DFT results

Formula  Symmetry  System  Functional  Remark  Result  experiment
zinc-blende aluminum nitride  -  -  AM05  -  average volume per atom 10.5 Å^3/atom  AlN (P63mc): volume = 10.43 Å³/atom (diffraction)
(010)-oriented TiAlAs surface  Fdd2  t_film = 11.1 Å  PBE  -  work function Φ 3.83 eV  -
Ga₈P₅N₃  I-4m2  -  PET-MAD-S 1.6+D3(BJ) (machine-learned potential)  -  average volume per atom 16.4 Å^3/atom  -
beta-GaS  P63/mmc  -  HSE06@PBE  -  calculated direct gap Eg,dir 2.544 eV  smallest direct gap = 2.8 eV (298 K, approximate one-photon absorption edge)
(001)-oriented Ge₆Si surface  C2/m  H-capped slab of thickness 9.2 Å  PBE  -  slab thickness between the outermost non-H nuclei 8.084 angstrom; minimum pair distance r_min (H atoms omitted) 2.411 angstrom  -
pyrite-type NiS2  Pa-3  (001) surface, 5.5 Å film  r2SCAN  doubtful: it includes the strain energy of another functional's geometry  surface energy γ 0.18 J m⁻²  -
3R-molybdenum diselenide  R3m  freestanding sheet, number of layers: 2  rev-vdW-DF2  -  average electron effective mass 0.70 m₀  -
WMoIrCoCu₄  Amm2  -  PBEsol  -  DOS near EF (about ±0.4 eV) 0.901 states/eV per atom; mixing energy relative to WMoIrCo₅ and WMoIrCu₅ in the Amm2 structure 38.00 meV/atom  -
In₂GaAlO₆  P-6m2  -  PBEsol  -  K0 192 GPa  -
Ge3SSeTe  Cm  -  HSE06  -  calculated direct gap Eg,dir 0.956 eV  -
AgAuY2O4  P-6m2  -  PBEsol  -  calculated largest gap near EF 2.407 eV; calculated occupied-unoccupied gap 2.407 eV  -
(100)-oriented LaNiZnSi surface  Cmmm  t_film = 10.4 Å  PBE  -  mean nearest-neighbour distance 2.551 angstrom; separation of the film's two opposite outermost atomic planes 8.689 angstrom; smallest interatomic separation 2.288 angstrom  -